- Y₂ScBN₄ (P2/m): r2SCAN0 (remark: doubtful: the step to a band edge, which was taken from another method's bands, may not hold here) calculated Eg (direct) 2.367 eV
- zirconium titanium platinum silicide ZrTi₆PtSi₈ (Pm): PBEsol electronic DOS in a window of about ±0.4 eV centered on the Fermi energy 0.514 states/eV per atom
- magnesium zinc oxide MgZnO₂ (P4/mmm), -2.25% biaxial strain in the (100) plane: HSE06@PBE calculated Eg (direct) 4.332 eV; vs measured: MgZnO2 (alloy, P63mc): band gap 4.5 eV (film)
- calcium cobalt fluoride CaCoF₄ (C2/c): r2SCAN highest spin moment of any atom 2.770 Bohr magnetons
- lanthanum lutetium oxide La₃LuO₆ (Cm): PBE (remark: doubtful) hole effective mass mh* harmonically averaged over directions 2.671 m_0
- ε-gallium monotelluride: LDA volume 29.2 Å³ per atom; vs measured: GaTe (C2/m): volume 29.94 Å³/atom (diffraction)
- strontium hafnium titanium oxide Sr₂HfTiO₆ (Amm2): MACE-MPA-0 (machine-learned potential) volume 13.4 Å³ per atom
- magnesium zinc oxide Mg₂ZnO₃ (P3̄m1), +2% biaxial strain in the (0001) plane: rigid-ion Morse (force field) E_strain 6.882 meV per atom, half-trace of the in-plane stress tensor (compression negative) 4.697 GPa
- SnPbZrNbO₆ (Imm2): PBEsol volume 13.9 Å³ per atom
- GeSiS₄ (I4̄): PBEsol heat of formation -0.51 eV/atom
- lithium titanium tungsten oxide Li₂TiWO₆ (P4/m): r2SCAN+rVV10 (remark: doubtful: it includes the strain energy of another functional's geometry) heat of formation -2.61 eV/atom
- zinc indium aluminum oxide ZnInAlO₄ (R3m): SevenNet-0 (machine-learned potential) wavenumber of the lowest-lying optical phonon at the Brillouin zone centre (negative if imaginary) 88.42 cm^-1
- Si₅GeP₈ (Cc): LAK (remark: doubtful: it includes the strain energy of another functional's geometry) heat of formation 0.01 eV/atom
- calcium strontium titanium oxide CaSrTi₂O₆ (Pmm2), -1.5% biaxial strain in the (001) plane: PBE volume 12.5 Å³ per atom
- cobalt copper iridium oxide CoCuIr₄O₈ (F4̄3m): MACE-MPA-0 (machine-learned potential) wavenumber of the lowest-lying optical phonon at the Brillouin zone centre (negative if imaginary) 64.19 cm^-1
- GeBiSbTe₄ (R3̄m): LDA hole effective mass mh* harmonically averaged over directions 0.075 m_0
- Ge₂ZrSnO₆ (R3m), +2% biaxial strain in the (10-10) plane: MACE-MPA-0 (machine-learned potential) E_strain 4.880 meV per atom, half-trace of the in-plane stress tensor (compression negative) 2.596 GPa
- cesium chromium fluoride CsCr₃F₁₀ (Fm3̄m): PBE+U magnetic moment 0.64 μB/atom
- BaZnSeTe (R3m): PBE volume 30.1 Å³ per atom
- potassium bismuth telluride KBiTe₂ (R3̄m), -0.8% biaxial strain in the (0001) plane: PBE calculated Eg (direct) 1.262 eV
- yttrium lutetium aluminum oxide YLuAl₂O₆ (P3̄m1), +0.8% biaxial strain in the (0001) plane: PBE volume 11.8 Å³ per atom
- L12 TiPt3 (Pm-3m), +1.2% biaxial strain in the (001) plane: MACE-MPA-0 (machine-learned potential) E_strain 4.737 meV per atom, half-trace of the in-plane stress tensor (compression negative) 4.004 GPa
- magnesium zinc telluride MgZnTe₂ (R3m), -1.5% uniaxial strain along [11-20]: HSE06@PBE calculated Eg (direct) 2.138 eV
- InScO3 (R3m): LDA (remark: doubtful) hole effective mass mh* harmonically averaged over directions 0.710 m_0
- Si5C3Ge2 (Imm2): PBE heat of formation 0.54 eV/atom
- Ge₅Si₃ (P3m1), +3% biaxial strain in the (0001) plane: PET-OMat-S (machine-learned potential) E_strain 20.05 meV per atom, half-trace of the in-plane stress tensor (compression negative) 4.477 GPa
- Sr₂TiN₂Br₂ (I4/mmm), at 10 GPa: HSE06 calculated Eg (direct) 1.351 eV
- InGaAlAs3 (Imm2): PBEsol unit cell dimension a 4.101 Å, unit cell dimension b 4.108 Å, c lattice constant 17.46 Å, density 4.927 g cm⁻³, ⟨dNN⟩ 2.491 Å
- Fe2PtPd (P4/mmm), no spin: RPBE electronic DOS in a window of about ±0.4 eV centered on the Fermi energy 2.156 states/eV per atom
- double perovskite Ba₂CoMoO₆, at 5 GPa: PBEsol+U calculated E_gap 0.00 eV
- GeSb2Te4, sheet, +0.75% biaxial strain in its plane: PBE E_strain 0.639 meV per atom, mean in-plane 2D stress (positive = tensile) 0.778 N/m, hole effective mass mh* harmonically averaged over directions 0.241 m_0
- HfZrGe₂O₈ (I4̄), at 2.5 GPa: PET-OMat-S (machine-learned potential) volume 10.5 Å³ per atom